MnPt8 in I4/mmm
functional: r2SCAN
shear modulus: 83.9 GPa
Young's modulus: 226 GPa
Poisson ratio: 0.35
density: 19.7 g/cm³
hydrostatic bulk modulus: 251 GPa
universal anisotropy index: 0.43

β-PtO2 in #58
functional: r2SCAN
shear modulus: 99.3 GPa
Young's modulus: 261 GPa
Poisson ratio: 0.32
density: 11.7 g/cm³
hydrostatic bulk modulus: 234 GPa
universal anisotropy index: 1.8
experiment: PtO2 (Pa-3): bulk modulus 314 GPa; PtO2 (phase not stated): density 10200 kg/m³, or 10.2 g/cm³ (298 K)

orthorhombic La2RhCu in #38
functional: r2SCAN
shear modulus: 16.2 GPa
Young's modulus: 45.0 GPa
Poisson ratio: 0.39
density: 7.62 g/cm³
hydrostatic bulk modulus: 67.3 GPa
universal anisotropy index: 0.93

Sr2Pd3GaSi4 in P-4m2
functional: r2SCAN
shear modulus: 42.7 GPa
Young's modulus: 112 GPa
Poisson ratio: 0.31
density: 6.03 g/cm³
hydrostatic bulk modulus: 97.8 GPa
universal anisotropy index: 0.32